First-principles data

## yttrium bismuth telluride YBiTe3 [#160]
r2SCAN+rVV10 results
theoretical lowest direct bandgap: 1.26 eV
theoretical electronic band gap Eg with SOC included: 0.10 eV

## Sr3O2Cl2 [C2/m]
HSE06 results
theoretical lowest direct bandgap: 4.35 eV
theoretical electronic band gap Eg with SOC included: 4.30 eV

## Rb3SbSe4 [#62]
HSE06 results
theoretical lowest direct bandgap: 2.38 eV
theoretical electronic band gap Eg with SOC included: 2.37 eV
theoretical smallest direct gap including spin–orbit coupling (SOC): 2.37 eV

## CdNpO4 [Cmmm]
HSE06 results
theoretical lowest direct bandgap: 3.31 eV

## zirconium diselenide (ZrSe2) [#186]
HSE06 results
theoretical lowest direct bandgap: 1.83 eV
theoretical electronic band gap Eg with SOC included: 0.92 eV
theoretical smallest direct gap including spin–orbit coupling (SOC): 1.63 eV
measured: ZrSe2 (P-3m1): smallest direct gap 1.61 eV, band gap 1.2 eV

## strontium manganese iodide SrMn3I8 [#166]
r2SCAN+U+rVV10 results
theoretical lowest direct bandgap: 3.18 eV
theoretical electronic band gap Eg with SOC included: 2.91 eV

## FeAsTe [#4]
HSE06 results
theoretical lowest direct bandgap: 1.39 eV
theoretical electronic band gap Eg with SOC included: 0.98 eV
theoretical smallest direct gap including spin–orbit coupling (SOC): 1.34 eV

## K2Sc2As2O [#139]
HSE06 results
theoretical lowest direct bandgap: 0.74 eV
theoretical electronic band gap Eg with SOC included: 0.59 eV
theoretical smallest direct gap including spin–orbit coupling (SOC): 0.68 eV

## cadmium oxide (CdO) [#136]
HSE06 results
theoretical lowest direct bandgap: 1.12 eV
theoretical electronic band gap Eg with SOC included: 1.11 eV
theoretical smallest direct gap including spin–orbit coupling (SOC): 1.11 eV
measured: CdO (Fm-3m): band gap 0.8 eV; CdO (rocksalt, Fm-3m): smallest direct gap 2.3 eV (optical band gap)

## C12H30N4O4 [#2]
HSE06 results
theoretical lowest direct bandgap: 7.15 eV
theoretical electronic band gap Eg with SOC included: 7.08 eV

## C14H6F8Si [#15]
HSE06 results
theoretical lowest direct bandgap: 3.73 eV
theoretical electronic band gap Eg with SOC included: 3.73 eV

## zirconium iridium antimonide ZrIrSb [#216]
HSE06 results
theoretical lowest direct bandgap: 2.44 eV
theoretical electronic band gap Eg with SOC included: 1.91 eV
theoretical smallest direct gap including spin–orbit coupling (SOC): 2.27 eV
measured: smallest direct gap 1.9 eV (powder, diffuse reflectance), optical gap 1.9 eV (diffuse reflectance)

## lithium magnesium tin sulfide Li2MgSnS4 [#82]
HSE06 results
theoretical lowest direct bandgap: 3.62 eV
theoretical electronic band gap Eg with SOC included: 3.60 eV
theoretical smallest direct gap including spin–orbit coupling (SOC): 3.60 eV

## Hf2ON2 [P1]
HSE06 results
theoretical lowest direct bandgap: 3.27 eV
theoretical electronic band gap Eg with SOC included: 3.12 eV
theoretical smallest direct gap including spin–orbit coupling (SOC): 3.27 eV

## C9H27Ge4 [#148]
r2SCAN+rVV10 results
theoretical lowest direct bandgap: 4.47 eV

## ordered NiI0.5Br1.5 [#164]
HSE06 results
theoretical lowest direct bandgap: 2.93 eV
theoretical electronic band gap Eg with SOC included: 2.52 eV

## bismuth iron aluminum oxide Bi4FeAl7O18 [#3]
HSE06 results
theoretical lowest direct bandgap: 4.03 eV
theoretical electronic band gap Eg with SOC included: 3.95 eV

## La2TiPdAs2O2 [#115]
HSE06 results
theoretical lowest direct bandgap: 0.82 eV
theoretical electronic band gap Eg with SOC included: 0.60 eV

## CsLa2Ag3S5 [Cmcm]
HSE06 results
theoretical lowest direct bandgap: 2.70 eV
theoretical electronic band gap Eg with SOC included: 2.69 eV

## C8H8CuN4NaO2Se4 [#14]
HSE06 results
theoretical lowest direct bandgap: 1.30 eV
theoretical electronic band gap Eg with SOC included: 1.27 eV

## OsCl2F3 [#2]
HSE06 results
theoretical lowest direct bandgap: 2.61 eV

## thallium lead yttrium bromide TlPb2YBr8 [#10]
HSE06 results
theoretical lowest direct bandgap: 3.66 eV
theoretical electronic band gap Eg with SOC included: 2.83 eV
theoretical smallest direct gap including spin–orbit coupling (SOC): 3.19 eV

## Ba2SrO3 [Immm]
HSE06 results
theoretical lowest direct bandgap: 3.54 eV
theoretical electronic band gap Eg with SOC included: 3.52 eV

## Ag5VO4F2 [#38]
HSE06 results
theoretical lowest direct bandgap: 2.33 eV
theoretical electronic band gap Eg with SOC included: 1.97 eV

## C18H54B2P2Si4 [#2]
HSE06 results
theoretical lowest direct bandgap: 6.74 eV
theoretical electronic band gap Eg with SOC included: 6.69 eV

## K2NaVS4 [Pmn21]
HSE06 results
theoretical lowest direct bandgap: 2.41 eV
theoretical electronic band gap Eg with SOC included: 2.41 eV

## CaB8O11(OH)4 [#4]
HSE06 results
theoretical lowest direct bandgap: 7.26 eV
theoretical electronic band gap Eg with SOC included: 7.26 eV

## potassium dimesoperiodate (K4I2O9) [#194]
HSE06 results
theoretical lowest direct bandgap: 4.02 eV
theoretical electronic band gap Eg with SOC included: 4.03 eV
theoretical smallest direct gap including spin–orbit coupling (SOC): 4.03 eV

## FeCr(PO4)2 [#11]
r2SCAN+U results
theoretical lowest direct bandgap: 2.18 eV

## BaF3 [R-3m]
HSE06 results
theoretical lowest direct bandgap: 2.99 eV

## MnTiV4O12 [C2]
r2SCAN+U results
theoretical lowest direct bandgap: 1.31 eV

## cesium sodium sulfide Cs2Na12S7 [#147]
r2SCAN results
theoretical lowest direct bandgap: 2.49 eV